Simulation summary

We ran PBE on Pb5SnSe6 (P2/m, monoclinic) (+0.8% biaxial strain parallel to (010)) and found that its volume is 30.0 Å³/atom.

When CsCl-type RuSi (+1% biaxial strain parallel to (001)) is calculated with PBEsol, the volume is 12.6 Å³/atom.

When Ti2NiAl5 (P2, monoclinic) is calculated with PBEsol, the volume is 15.0 Å³/atom.

When Ca2N (R-3m, rhombohedral) is calculated with PBE+D3(BJ), the volume is 23.0 Å³/atom. In the lab, it shows a volume of 24.02 Å³/atom (298 K, diffraction).

We ran PBE on GaAlAsSb (P3m1, trigonal) (uniaxial strain ε = +0.8% along [0001]) and found that its volume is 26.8 Å³/atom.

We ran MACE-MPA-0 (machine-learned potential) on Pb4As2O (I4/mmm, tetragonal) and found that its volume is 26.5 Å³/atom.

When KCoO2 (I-4, tetragonal) (-0.75% biaxial strain parallel to (001)) is calculated with PBE, the volume is 15.1 Å³/atom. In the lab, unstrained KCoO2 (P4/nmm) shows a volume of 14.36 Å³/atom (diffraction).

We ran CHGNet 0.3.0 (machine-learned potential) on La4Ni3O8 (I4/mmm) (+2% biaxial strain in the (001) plane) and found that its volume is 14.2 Å³/atom. Measurements on unstrained La4Ni3O8 (I4/mmm) find a volume of 13.72 Å³/atom (diffraction).

We ran GFN1-xTB (tight binding) on NaMo6Se8 (R-3) (+3% biaxial strain in the (10-10) plane) and found that its volume is 20.9 Å³/atom. Measurements on unstrained NaMo6Se8 (R-3) find a volume of 20.66 Å³/atom (300 K, diffraction).

When Ba2MnPAs (Cmc2_1, orthorhombic) is calculated with PBE, the volume is 30.3 Å³/atom.

When Pb2SiC (Cm, monoclinic) is calculated with r2SCAN, the volume is 22.1 Å³/atom.

When TaRu3 (Pm-3m) is calculated with r2SCAN, the volume is 14.6 Å³/atom.

We ran PBEsol on ordered Zr0.25Ti0.75Si (Pm, monoclinic) (+3% biaxial strain parallel to (100)) and found that its volume is 15.9 Å³/atom.

We ran LDA on RbMgBO3 (P63/mmc) and found that its volume is 11.2 Å³/atom.

When layered perovskite Sr2MoO4 (I4/mmm) is calculated with PBEsol, the volume is 13.8 Å³/atom.

When 2H-YCuO2 is calculated with LDA, the volume is 14.7 Å³/atom.

When ordered Sn0.2Si0.8C (P3m1, trigonal) is calculated with PET-OMAD-S (machine-learned potential), the volume is 11.4 Å³/atom.

We ran r2SCAN on GeGa2Te4 (R-3m) and found that its volume is 28.4 Å³/atom.

We ran PET-MAD-S 1.6 (machine-learned potential) on cubic BaTiO3 (Pm-3m) and found that its volume is 12.7 Å³/atom. As measured, BaTiO3 (Pm-3m) has a volume of 12.89 Å³/atom (diffraction).

When TiTa2Si6 (C222, orthorhombic) is calculated with PBEsol, the volume is 14.2 Å³/atom.

We ran PET-MAD-S 1.6 (machine-learned potential) on ordered Sn0.125Ge0.125Si0.75 (R3m, rhombohedral) (under 3 GPa) and found that its volume is 21.3 Å³/atom.

We ran PET-OMat-S+D3(BJ) (machine-learned potential) on Cs2TiF6 (P-3m1, trigonal) (uniaxial strain ε = -2.4% along [1-100]) and found that its volume is 18.7 Å³/atom. When unstrained Cs2TiF6 (P-3m1) is measured, the volume is 18.59 Å³/atom (295 K, diffraction).

We ran BLYP on SnGe7Si4 (P3m1) (+2% biaxial strain in the (0001) plane) and found that its volume is 26.1 Å³/atom.

We ran PBE on Ge2N2O (Cmc2_1, orthorhombic) and found that its volume is 14.3 Å³/atom. Experimentally, it has a volume of 13.68 Å³/atom (diffraction).